First-principles data

[HSE06] Pd2Cu3In3 (P-62m): calculated E_gap = 0.0 eV
[PET-MAD-S 1.6 (machine-learned potential)] foordite (SnNb2O6), -2.4% uniaxial deformation along [100]: volume per atom = 13 Å^3/atom; vs experimental value: unstrained SnNb2O6 (C2/c): volume 12.87 Å³/atom (diffraction)
[HSE06] InGa2BAs4 (P-4m2): calculated E_gap = 1.0 eV
[PBEsol] Ti3RuZn2 (P4/mmm): volume per atom = 15 Å^3/atom